Simulation summary

Task: estimate the DFT-PBE result for the (100) surface plane of PtIrSi2 in Pmn21 (3.5 Å film).
Answer: DOS within ~0.4 eV of EF 0.592 states/eV per atom

Q: What does WC give for Bi substituting for Te (site 2 of 5) in Mg6SeTe5 in P3m1 (20% Bi)?
A: The calculated gap between the highest occupied and lowest unoccupied levels is 0.000 eV.

Task: estimate the PBEsol+D3(BJ) result for a two-dimensional structure of Sn2AsPCl2 in Pm (3 layers) (remark: doubtful).
Answer: E_vac − E_VBM 4.07 eV

Q: What does HSE06@PBE give for a neutral O vacancy (site 2 of 3) in P2O5 in Fdd2 (42-atom cell)?
A: The calculated widest band gap in the vicinity of the Fermi level is 5.631 eV and the calculated gap between the highest occupied and lowest unoccupied levels is 5.631 eV.
Experimentally, undoped P2O5 (amorphous) has an optical gap of 8.6 eV (UV absorption edge).

Q: What does LAK give for a neutral Si-site vacancy (9-fold site) in Sr5Si3 in I4/mcm (32-atom cell)?
A: The DOS within ~0.4 eV of EF is 0.344 states/eV per atom.

Task: estimate the LDA (VWN) result for the (100) surface plane of Ni2YSi2 in I4/mmm (7.9 Å film) (remark: doubtful: it includes the strain energy of another functional's geometry).
Answer: surface energy 2.11 J/m^2

Task: estimate the DFT-PBE result for the (11-20) surface plane of NiFeMn in P3m1 (3.7 Å film) (remark: doubtful).
Answer: DOS within ~0.2 eV of EF 1.720 states/eV per atom

Task: estimate the DFT-r2SCAN result for a substitutional Cl impurity at the O site in AlInO3 in R-3 (1 in 24).
Answer: calculated widest band gap in the vicinity of the Fermi level 2.902 eV and calculated gap between the highest occupied and lowest unoccupied levels 0.000 eV

Task: estimate the AM05 result for AlCuAg in Imm2.
Answer: DOS within ~0.4 eV of EF 0.235 states/eV per atom

Q: What does DFT-PBEsol give for a neutral N-site vacancy (next to 4 In and 2 Sc) in InScN2 in P-1 (24-atom cell, from the pure elements) (remark: doubtful: it relaxed to a cell whose proportions differ from the given one's by over 8%)?
A: The formation energy E_f is 1.88 eV.

Q: What does DFT-PBEsol give for the (001) surface plane of manganese monogermanide in P213 (7.0 Å film)?
A: The mean nearest-neighbor separation is 2.413 Å, the geometric slab thickness excluding atomic radii is 5.625 Å and the smallest interatomic separation is 2.380 Å.

Task: estimate the PBE+D3(BJ) result for a substitutional vanadium impurity at the W site in 2H-tungsten diselenide (under -0.5% of biaxial strain in the (0001) plane, 12.5% V) (remark: doubtful: the moment doesn't fit the electron count, so bands are partly filled on this k-mesh).
Answer: net spin magnetic moment per cell 0.648 μ_B and highest spin moment of any atom 0.261 μ_B

Q: What does MACE-MPA-0 (machine-learned potential) give for CdScInSe4 in P222?
A: The incompressibility is 23 GPa.

Task: estimate the PET-OMat-S (machine-learned potential) result for La2Li2K3CsCl12 in P-4m2 (remark: doubtful: the cell and its end members may not have kept one structure).
Answer: energy relative to the composition-weighted average of Cs2LiLaCl6 and K2LiLaCl6 in their Fm-3m forms 0.506 meV/atom

Task: estimate the PET-MAD-S 1.6 (machine-learned potential) result for Sn2Li7 in Cmmm.
Answer: formation enthalpy -0.42 eV atom⁻¹
When it is measured, the formation enthalpy is -366.3 kJ/mol (powder, 298 K).

Q: What does SevenNet-0+D3(BJ) (machine-learned potential) give for Al6In3CN8 in P1 (middle pair)?
A: The E_int of the pair (< 0 for attraction) is -0.149 eV.

Task: estimate the DFT-r2SCAN result for neutral B on the Ga site (site 2 of 5) in Ga5BP6 in P3m1 (36-atom cell).
Answer: calculated widest band gap in the vicinity of the Fermi level 0.817 eV and calculated gap between the highest occupied and lowest unoccupied levels 0.817 eV

Q: What does DFT-PBE give for the (010) surface of HfTiO4 in Pc (5.0 Å film)?
A: The EA is 4.30 eV.

Task: estimate the DFT-PBEsol result for TiSnSe4 in Imma.
Answer: V/N 24.2 A^3/atom

Task: estimate the PW91 result for PtPdSc2Sb2 in P-4m2.
Answer: V/N 21.8 A^3/atom

Q: What does DFT-PBE give for a substitutional Fe impurity at the Si site (site 2 of 2) in SnSi5C6 in P31m (1 in 15) (remark: doubtful)?
A: The substitutional energy is 3.64 eV.

Q: What does DFT (LDA) give for Sn substituting for Al (site 5 of 5) in GaAl5N6 in Cm (20% Sn)?
A: The unit-cell parameter a is 11.69 Å, the b-axis lattice constant is 3.139 Å, the lattice parameter c is 7.665 Å, the average distance from the impurity site to the 4 nearest atoms is 2.138 Å and the volumetric strain based on volume per atom is 8.306 %.

Task: estimate the DFT-PBEsol result for a neutral Sc-site vacancy (site 2 of 2) in SnPbSc2O6 in R3 (30-atom cell).
Answer: net spin magnetic moment per cell 0.924 μ_B and highest spin moment of any atom 0.097 μ_B

Q: What does DFT-PBE give for a neutral Si-site vacancy in NbSiC2 in P63mc (32-atom cell, from the pure elements) (remark: doubtful: it includes the strain energy of another functional's geometry)?
A: The formation energy E_f is 4.05 eV.